- Lu$_{2}$CdS$_{4}$ thiospinel, (001) biaxial strain, ε$_{∥}$ = +1.6%, ε$_{⊥}$ = 0: r2SCAN meta-GGA calculated band gap 1.58 eV; vs expt.: unstrained Lu2CdS4 (Fd-3m): band gap 2.5 eV (powder, 300 K, optical)
- IrRuCl$_{6}$, two-dimensional crystal, uniaxially strained by +2% along a shortest lattice vector: r2SCAN meta-GGA VBM depth below vacuum 6.23 eV
- orthorhombic AgCuO (Cmme), +3.6% axial strain in the [001] direction: DFT (PBE) frequency of the lowest Γ-point optical mode (negative values denote imaginary frequencies) 26.65 cm^-1
- anti-Ruddlesden-Popper Sr$_{4}$Sb$_{2}$O (I4/mmm): DFT (PBEsol) V/N 29.8 Å³ per atom
- rhombohedral HgZnSeTe (R3m), -1% axial strain in the [11$\bar{2}$0] direction: HSE06 hybrid DFT (remark: doubtful: it includes the strain energy of another functional's geometry) strain energy per atom -0.156 meV/atom
- tetragonal GeSi$_{5}$N$_{8}$ (I$\bar{4}$): DFT-LDA calculated band gap 3.44 eV
- trigonal PbGeCSi (P3m1), at 1.5 gigapascals: rev-vdW-DF2 volume strain ε$_{V}$ -2.591 %
- monoclinic NiFe (C2/m): PW91 calculated band gap 0.00 eV
- monoclinic In$_{3}$Na$_{5}$O$_{4}$ (P2): SevenNet-l3i5 (machine-learned potential) enthalpy of formation -1.04 eV/atom
- tetragonal PbSiO$_{4}$ (I$\bar{4}$): DFT (PBEsol) (remark: without LO-TO splitting) highest optical phonon frequency at Γ 886 cm^-1
- B1 CaS, at 1.5 gigapascals: HSE06 hybrid DFT calculated band gap 3.56 eV; vs expt.: CaS (Fm-3m) at ambient pressure: band gap 4.41 eV
- Cd2SeSO8 (Pm), +2% biaxial strain in the (001) plane: DFT (PBE) strain energy per atom 2.772 meV/atom, average in-plane normal stress (+ tensile, − compressive) 1.832 GPa
- tetragonal Cr$_{2}$MoO$_{9}$ (P4/mmm), at 5 gigapascals: AM05 V/N 12.0 Å³ per atom
- cubic Cs$_{2}$AgCoF$_{6}$ (Fm$\bar{3}$m): DFT (PBE) magnetic moment 0.36 Bohr magnetons per atom
- hexagonal Sn (P6$_{3}$/mmc): GFN1-xTB (tight binding) V/N 34.5 Å³ per atom; vs expt.: Sn (I41/amd): volume 27.05 Å³/atom (diffraction)
- orthorhombic SnSiO$_{4}$ (Pmma): SCAN (remark: doubtful) direction-averaged hole mass m$_{h}$ (harmonic mean) 1.623 m_e
- vacancy-ordered double perovskite Rb$_{2}$TeCl$_{6}$: AM05 CBM effective mass 0.64 m_e
- rhombohedral CeZr (R$\bar{3}$m), +1% (0001) biaxial strain: DFT (PBEsol) unit cell dimension a 3.239 Å, length of lattice vector c 15.98 Å, crystallographic density D$_{x}$ 7.934 g/cm³, ⟨d$_{NN}$⟩ 3.239 Å, minimum first-shell distance around Ce 3.239 Å, distance from Ce to its farthest first-shell neighbor 3.255 Å
- tetragonal TiWO$_{5}$ (I4mm): optB88-vdW enthalpy of formation -2.63 eV/atom
- trigonal AuInSSe (P3m1): PBE+D3 (remark: doubtful: the k-mesh, or the interpolation on it, may be too coarse) near-Fermi-level density of states (DOS, window half-width ≈ 0.2 eV) 0.225 states/eV per atom
- ZnO, +2% axial strain in the [0001] direction: DFT (PBE) (remark: doubtful) ε$_{∞}$ (isotropic average) 5.730; vs expt.: unstrained ZnO (P63mc): electronic permittivity 3.7
- orthorhombic Zr$_{3}$NbO$_{8}$ (Pmmm): SevenNet-l3i5 (machine-learned potential) compression modulus 257 GPa
- cubic InAlO$_{3}$ (Pm$\bar{3}$m): SevenNet-l3i5 (machine-learned potential) enthalpy of formation -1.85 eV/atom
- trigonal SnBrI (P3m1), same cell size and shape as PbBrI: rev-vdW-DF2 ⟨d$_{NN}$⟩ 3.098 Å, average distance from the Sn site to its 6 nearest neighbors 3.126 Å